Calculated properties

LiSbS₂ (R3̄) was studied in HSE06+D3, where its calculated least direct gap equals 2.06 eV, its calculated band gap with spin-orbit coupling equals 1.54 eV, its density equals 4.03 g/cm³ and its energy above competing phases equals 13 meV/atom.

lutetia (Ia3̄) was studied in HSE06, where its calculated least direct gap equals 5.32 eV, its density equals 9.42 g/cm³ and its energy above competing phases equals -650 meV/atom. When it is measured, the band gap is 5.79 eV (optical spectra) and the density is 9.41 g/cm³.

Sr2OSe (Pmmn) was studied in HSE06, where its calculated least direct gap equals 3.21 eV, its density equals 4.55 g/cm³ and its energy above competing phases equals 43 meV/atom.

Within HSE06, CsY3Cu2Te6 (C2/m) is found to have a calculated least direct gap of 1.33 eV.